DFT results

- β-PbF2: RPBE (remark: without LO-TO splitting) highest optical phonon frequency at Γ 228 cm⁻¹; vs measured: highest zone-centre phonon = 257 cm⁻¹ (300 K, Raman scattering)
- ZrRu3B2 in P6/mmm: SevenNet-l3i5 (machine-learned potential) (remark: without LO-TO splitting) highest optical phonon frequency at Γ 622 cm⁻¹
- ThCu2Si2 in I4/mmm: PBEsol (remark: without LO-TO splitting) highest optical phonon frequency at Γ 417 cm⁻¹
- Pb2SeTe in P4/mmm, +0.75% uniaxial strain along [110]: PBE (remark: without LO-TO splitting) highest optical phonon frequency at Γ 77 cm⁻¹
- HfTiNbN3 in P3m1: PET-OMAD-S (machine-learned potential) (remark: without LO-TO splitting) highest optical phonon frequency at Γ 568 cm⁻¹
- rock-salt SnP in Fm-3m: PET-OMat-S (machine-learned potential) (remark: without LO-TO splitting) highest optical phonon frequency at Γ 96 cm⁻¹
- wurtzite ZnTe in P63mc: MACE-MPA-0+D3(BJ) (machine-learned potential) (remark: without LO-TO splitting) highest optical phonon frequency at Γ 180 cm⁻¹; vs measured: ZnTe (zinc blende, F-43m): highest zone-centre phonon = 177 cm⁻¹ (single crystal, 300 K, off-resonance Raman)
- PtPdNi2Ge4 in Pm: MACE-MPA-0 (machine-learned potential) (remark: without LO-TO splitting) highest optical phonon frequency at Γ 230 cm⁻¹
- IrPt3Ni4Si8 in Pm: SevenNet-0 (machine-learned potential) (remark: without LO-TO splitting) highest optical phonon frequency at Γ 384 cm⁻¹
- SrAl2ZrO6 in R32: MACE-MPA-0+D3(BJ) (machine-learned potential) (remark: without LO-TO splitting) highest optical phonon frequency at Γ 789 cm⁻¹
- ordered AlTe0.25Se0.25S0.5 in P3m1, at 6 GPa: r2SCAN+D3(BJ) (remark: without LO-TO splitting) highest optical phonon frequency at Γ 506 cm⁻¹
- InSc2N3 in P-3m1: LDA (remark: without LO-TO splitting) highest optical phonon frequency at Γ 630 cm⁻¹
- La3YFe4O12 in Im-3m: PET-OMat-S (machine-learned potential) (remark: without LO-TO splitting) highest optical phonon frequency at Γ 709 cm⁻¹
- Al2S3 in Cc, on the lattice of Ga2S3: PBEsol (remark: without LO-TO splitting) highest optical phonon frequency at Γ 497 cm⁻¹
- HfTaCN in P4/mmm: PBEsol (remark: without LO-TO splitting) highest optical phonon frequency at Γ 616 cm⁻¹
- CsCl-type YAg: LDA (remark: without LO-TO splitting) highest optical phonon frequency at Γ 128 cm⁻¹
- SnO, ultrathin sheet, +4.8% uniaxial strain along a shortest lattice vector, other dimensions held: PET-OMAD-S (machine-learned potential) (remark: without LO-TO splitting) highest optical phonon frequency at Γ 445 cm⁻¹
- CsRbPtI6 in F-43m: MACE-MPA-0 (machine-learned potential) (remark: without LO-TO splitting) highest optical phonon frequency at Γ 175 cm⁻¹
- Ca2TiPbO6 in P4/mmm: r2SCAN (remark: without LO-TO splitting) highest optical phonon frequency at Γ 826 cm⁻¹
- KMgBi in P4/nmm, +0.75% shear strain between [100] and [001]: PBE (remark: without LO-TO splitting) highest optical phonon frequency at Γ 242 cm⁻¹
- MgCdPI in P3m1, +1% biaxial strain in the (0001) plane: LDA (remark: without LO-TO splitting) highest optical phonon frequency at Γ 398 cm⁻¹
- RbPbBr3 in Pm-3m, on the lattice of RbCdBr3: SevenNet-0 (machine-learned potential) (remark: without LO-TO splitting) highest optical phonon frequency at Γ 182 cm⁻¹
- hexagonal-diamond Ge: PBE (remark: without LO-TO splitting) highest optical phonon frequency at Γ 276 cm⁻¹; vs measured: highest zone-centre phonon = 299 cm⁻¹ (4-layer polytype, powder, Raman)
- CaB6 in Pm-3m: PBE (remark: doubtful: differences from other cells or methods may come from unequal k-meshes, smearings or other settings; without LO-TO splitting) highest optical phonon frequency at Γ 1259 cm⁻¹; vs measured: highest zone-centre phonon = 1279 cm⁻¹ (powder, Raman at ambient pressure)